When tetragonal S4V5 [I4/m, #87] is calculated with r2SCAN+D3(BJ)-ATM, the atomic volume is 13.8 Å^3/atom. Experiment gives it a volume of 14.47 Å³/atom (diffraction).
We ran r2SCAN+SOC on a neutral missing La atom (v_La) in cubic La4Sn3 [I-43d, #220] (28-atom supercell) and found that its D(E) averaged from about 0.4 eV below to about 0.4 eV above EF is 0.651 states/eV per atom.
We ran HSE06 hybrid DFT on tetragonal Ge6SiSn [I-4, #82] and found that its calculated bandgap is 0.69 eV.
We ran DFT (PBEsol) on CoRh2Se3S [R-3m] and found that its Voigt–Reuss–Hill shear modulus is 40.33 GPa, its VRH-averaged elastic modulus E is 110.1 GPa, its maximum zone-centre phonon frequency ω_max of the modelled cell is 373.6 cm^-1, its ΔH_mix relative to CoRh2S4 (Fd-3m) and CoRh2Se4 (Fd-3m) is 9.117 meV/atom, its Poisson's ratio (Voigt–Reuss–Hill average) is 0.365 and its longitudinal sound velocity vl (polycrystalline) is 5.091 km/s.
When rhombohedral AlBiO3 is calculated with HSE12, the calculated largest Eg near the Fermi energy is 4.599 eV and the calculated occupied-unoccupied gap is 4.599 eV.
We ran r2SCAN meta-GGA on monoclinic MoN4Ti3 [C2/m, #12] and found that its D(E) averaged from about 0.4 eV below to about 0.4 eV above EF is 0.478 states/eV per atom.
We ran r2SCAN+SOC on the (11-20) surface of BaPtZnIn [R3m] (9.0 Å film) (remark: doubtful) and found that its D(E) averaged from about 0.2 eV below to about 0.2 eV above EF is 0.596 states/eV per atom.
When a neutral missing Te atom (v_Te) (next to 2 Cd and 2 Mg) in monoclinic Cd2HgMg2Te5 [C2, #5] (30-atom supercell) is calculated with Hartree-Fock, the calculated largest Eg near the Fermi energy is 7.343 eV and the calculated occupied-unoccupied gap is 7.343 eV.
When Se substituting for P (site 3 of 4) in Ga2Al5P4As3 [R3m] (1 in 16) is calculated with r2SCAN+rVV10, the energy of substitution is 0.76 eV.
We ran MACE-MPA-0 (machine-learned potential) on Hf replacing Ca (Hf_Ca) (6-fold site) in rhombohedral Ca4IrO6 [R-3c, #167] (1-in-16 replacement) and found that its energy of substitution is -2.43 eV.
When tetragonal Ir4MgSc5 [P4/mmm, #123] is calculated with optB88-vdW (remark: doubtful: it includes the strain energy of another functional's geometry), the formation energy is -0.91 eV/atom.
We ran HSE06 hybrid DFT on a (101) slab of tetragonal O2Sb3Sr6 [I4/mmm, #139] (9.7 Å thick layer) and found that its D(E) averaged from about 0.2 eV below to about 0.2 eV above EF is 0.655 states/eV per atom.
We ran BEEF-vdW on monoclinic CdO2Zn [P2, #3] and found that its calculated occupied-unoccupied gap is 0.123 eV.
When Ga replacing Ag (Ga_Ag) in 2H-AgAlO2 (1-in-8 replacement) is calculated with r2SCAN meta-GGA, the lattice parameter along the a axis is 2.873 Å, the lattice constant c is 12.31 Å, the mean distance between the dopant and its 2 nearest neighbours is 2.142 Å and the volume change per atom is -0.079 %.
We ran r2SCAN meta-GGA on orthorhombic GdGeNi4 [Cmmm, #65] and found that its D(E) averaged from about 0.4 eV below to about 0.4 eV above EF is 0.635 states/eV per atom, its degree of spin polarisation around EF is 6.07 %, its Voigt–Reuss–Hill shear modulus is 69.88 GPa, its VRH-averaged elastic modulus E is 182.8 GPa, its maximum site-projected spin moment is 7.076 Bohr magnetons and its Poisson's ratio (Voigt–Reuss–Hill average) is 0.308.
When rhombohedral Ag3Au3O4 [R-3m, #166] is calculated with SCAN (remark: doubtful: it includes the strain energy of another functional's geometry), the ΔH_mix relative to Ag3O2 (R-3m) and Au3O2 (R-3m) is -4.767 meV/atom.
When a (110) slab of tetragonal FeZn [P4/mmm, #123] (8.9 Å thick layer) is calculated with r2SCAN+rVV10, the work function is 4.46 eV.
When a neutral Ge antisite on the Cu site (Ge_Cu) in tetragonal CuGe2Ta [P4/nmm, #129] (vs. pure elements, 32 atoms/cell) is calculated with PET-MAD-S 1.6 (machine-learned potential), the defect formation enthalpy ΔHf is 1.79 eV.
We ran DFT (PBEsol) on Li replacing Au (Li_Au) in hexagonal Au2Nb [P6/mmm, #191] (1-in-18 replacement) and found that its energy of substitution is -0.19 eV.
We ran r2SCAN+SOC on a neutral missing W atom (v_W) (next to 4 Ta and 4 W) in tetragonal Ta4W3 [I4/mmm, #139] (35-atom supercell) and found that its D(E) averaged from about 0.4 eV below to about 0.4 eV above EF is 0.892 states/eV per atom.
We ran HSE06 hybrid DFT on the (110) surface of RbHgBr3 [C2/m] (8.3 Å film) and found that its E_surf is 0.07 J m-2.
We ran EAM (force field) on monoclinic CoNiPd [C2/m, #12] (remark: without LO-TO splitting) and found that its highest Γ-point phonon frequency is 272 cm^-1.
When a (010) slab of orthorhombic Ni5Ru [Pmmn, #59] (11.2 Å thick layer) is calculated with CHGNet 0.3.0 (machine-learned potential), the E_surf is 1.73 J m-2.
We ran r2SCAN meta-GGA on a slab model of the (010) surface of BaIn5Rh2 (~8 Å thick, indexed on the ordered crystal's axes) and found that its work function is 3.63 eV.
We ran DFT (PBEsol) on a neutral missing Si atom (v_Si) (site 1 of 5) in tetragonal GeRu8Si7 [P4/mmm, #123] (vs. pure elements, 32 atoms/cell) and found that its defect formation enthalpy ΔHf is 1.88 eV.
We ran PET-OMat-S (machine-learned potential) on a neutral N vacancy (site 2 of 4) in CaP2N4 [Cc] (28-atom cell, from the pure elements) and found that its defect formation enthalpy ΔHf is 3.01 eV.
We ran optB88-vdW on a (100) slab of monoclinic FePd6Zn5 [C2/m, #12] (6.5 Å thick layer) and found that its D(E) averaged from about 0.2 eV below to about 0.2 eV above EF is 0.458 states/eV per atom, its degree of spin polarisation around EF is -34.39 % and its maximum site-projected spin moment is 3.175 Bohr magnetons.
When orthorhombic OSY [Cmce, #64] is calculated with HSE06 hybrid DFT, the lattice parameter along the a axis is 12.42 Å, the unit-cell parameter b is 5.646 Å and the lattice constant c is 5.643 Å.
We ran r2SCAN meta-GGA on a (010) slab of monoclinic BaO6V2 [P21/c, #14] (7.9 Å thick layer) and found that its ionization energy is 6.70 eV.
We ran DFT (PBEsol) on a neutral Ca interstitial in BaCaZnS3 [Cmcm] (36-atom cell, from the pure elements) and found that its defect formation enthalpy ΔHf is 1.43 eV.
We ran HSE06 hybrid DFT on F replacing O (F_O) (3-fold site) in monoclinic AlGeLaO5 [C2/c, #15] (1-in-20 replacement) and found that its calculated largest Eg near the Fermi energy is 4.950 eV and its calculated occupied-unoccupied gap is 0.000 eV.
When Cl replacing S (Cl_S) (site 1 of 3) in hexagonal CuS7SiY3 [P63, #173] (1-in-28 replacement) is calculated with DFT (PBEsol), the energy of substitution is 1.02 eV.